DFT results

## In₂BaO₄ [P2₁/c]
r²SCAN results
volume per atom: 14.9 Å³ per atom
lab value: volume = 14.68 Å³/atom (diffraction)

## chalcopyrite GaCuTe₂ [I4̄2d]
rev-vdW-DF2 results
volume per atom: 27.8 Å³ per atom

## B20 GaPd
PET-OMat (a learned potential that was trained on PBE), at its own relaxed structure and not DFT's results
volume per atom: 15.3 Å³ per atom
lab value: volume = 14.68 Å³/atom (295 K, diffraction)

## delafossite PdCoO₂
revTPSS results
volume per atom: 10.2 Å³ per atom

## tetragonal InTlSe₂ [I4/mcm]
LAK results
volume per atom: 31.2 Å³ per atom
lab value: volume = 27.90 Å³/atom (diffraction)

## orthorhombic CaBr₂
BLYP results
volume per atom: 36.1 Å³ per atom
lab value: volume = 32.74 Å³/atom (diffraction)

## NaYTe4O10 [P42/nbc]
BLYP results
volume per atom: 18.6 Å³ per atom
lab value: volume = 16.82 Å³/atom (298 K, diffraction)

## pyrite-type RuSe₂
rVV10 results
volume per atom: 18.8 Å³ per atom
lab value: volume = 17.42 Å³/atom (diffraction)

## orthorhombic perovskite PbSrO₃
r2SCAN+D3 results
volume per atom: 14.6 Å³ per atom
lab value: volume = 14.54 Å³/atom (diffraction)

## alpha-W₂YbKO₈
PBE+D3 results
volume per atom: 13.2 Å³ per atom

## MgCu2-type V₂Zr
MS2 results
volume per atom: 16.4 Å³ per atom
lab value: volume = 17.01 Å³/atom (diffraction)

## chalcopyrite CdSiAs₂
vdW-DF2 results
volume per atom: 26.9 Å³ per atom

## LaB₄ [P4/mbm]
optB88-vdW results
volume per atom: 11.2 Å³ per atom
lab value: volume = 11.21 Å³/atom (diffraction)

## perovskite ScLaO₃
GGA-PBE results
volume per atom: 13.5 Å³ per atom
lab value: volume = 13.31 Å³/atom (diffraction)

## alpha-BeCl2 [Ibam]
LAK results
volume per atom: 21.8 Å³ per atom
lab value: volume = 22.58 Å³/atom (diffraction)

## Au₂LaGe₂ [I4/mmm]
revPBE results
volume per atom: 21.9 Å³ per atom

## InNaTe₂ [I4/mcm]
vdW-DF2 results
volume per atom: 35.3 Å³ per atom
lab value: volume = 31.53 Å³/atom (diffraction)

## cubic PbF₂
r2SCAN+rVV10 results
volume per atom: 17.1 Å³ per atom
lab value: volume = 17.38 Å³/atom (diffraction)

## In₂Li₂SiSe₆ [Cc]
LAK results
volume per atom: 26.9 Å³ per atom
lab value: volume = 25.07 Å³/atom (296 K, diffraction)

## Cr3Si-type V₃Ge
BEEF-vdW results
volume per atom: 13.5 Å³ per atom
lab value: volume = 13.55 Å³/atom (diffraction)

## CdCl2-type NiI₂
r2SCAN+U+rVV10 results
volume per atom: 29.9 Å³ per atom

## HgTlCl₃ [Pnma]
BEEF-vdW results
volume per atom: 33.5 Å³ per atom

## B2 TlBr
rev-vdW-DF2 results
volume per atom: 31.4 Å³ per atom
lab value: volume = 31.52 Å³/atom (diffraction)

## C15 NbCo2 [Fd-3m]
optB86b-vdW results
volume per atom: 12.4 Å³ per atom
lab value: volume = 12.95 Å³/atom (diffraction)

## SnVRh₂ [I4/mmm]
GGA-PBE results
volume per atom: 15.4 Å³ per atom
lab value: volume = 15.04 Å³/atom (diffraction)

## SnMgSrSe₄ [Fdd2]
AM05 results
volume per atom: 28.7 Å³ per atom
lab value: volume = 28.47 Å³/atom (293 K, diffraction)

## cubic Li₂S
optB86b-vdW results
volume per atom: 15.3 Å³ per atom
lab value: volume = 15.62 Å³/atom (diffraction)

## PbCl2-type SnCl₂
vdW-DF-cx results
volume per atom: 25.4 Å³ per atom
lab value: volume = 26.49 Å³/atom (diffraction)

## post-perovskite IrCaO₃
HSE results
volume per atom: 11.3 Å³ per atom
lab value: volume = 11.29 Å³/atom (2 K, diffraction)

## tetragonal KBH₄
revPBE+D3 results
volume per atom: 11.9 Å³ per atom
lab value: volume = 12.01 Å³/atom (diffraction)

## B2 AlRh
MS2 results
volume per atom: 13.2 Å³ per atom

## half-Heusler BiPdLa
r²SCAN results
volume per atom: 27.7 Å³ per atom